Zr4TiGa [P4/mmm] | HISS | mean density of states in a window of roughly ±0.4 eV centred on EF: 0.860 states/eV per atom
CoNi3Cu2Sn2 [Fmmm] | r²SCAN | average volume per atom: 13 Å³ per atom
dehydroxylated pyrophyllite (Al2Si4O11) | SevenNet-l3i5+D3(BJ) (machine-learned potential) | average volume per atom: 13 Å³ per atom [measured: volume = 13.02 Å³/atom (diffraction)]
BaFe2C2 [I4/mmm], +3% biaxial strain in the (001) plane | PBEsol | average volume per atom: 14 Å³ per atom
MgRh2In [R-3m] | SevenNet-0 (machine-learned potential) | maximum zone-centre phonon frequency ω_max of the modelled cell: 277.8 cm⁻¹
In2GaAs3 [Imm2] | PBEsol (remark: without LO-TO splitting) | ω_max(Γ): 248 cm⁻¹
PtAu3Al8 [Pm-3m] | PBEsol | average volume per atom: 18 Å³ per atom
AlBAsSb [Pmm2], +4.5% strain applied along the [001] axis | HSE06 | mean density of states in a window of roughly ±0.2 eV centred on EF: 0.029 states/eV per atom
Rb3InP2 [Ibam] | MACE-MPA-0 (machine-learned potential) | formation energy from the elements: -0.4 eV per atom
HfWGaC [P-3m1] | revTPSS | calculated bandgap: 0.0 eV
K2MoOF5 [I4mm] | r²SCAN | magnetic moment per atom: 0.1 μB per atom
ScInSe2 [P6_3/mmc], (0001)-plane biaxial strain: +1% | GW (G0W0 from HSE06) | calculated bandgap: 0.6 eV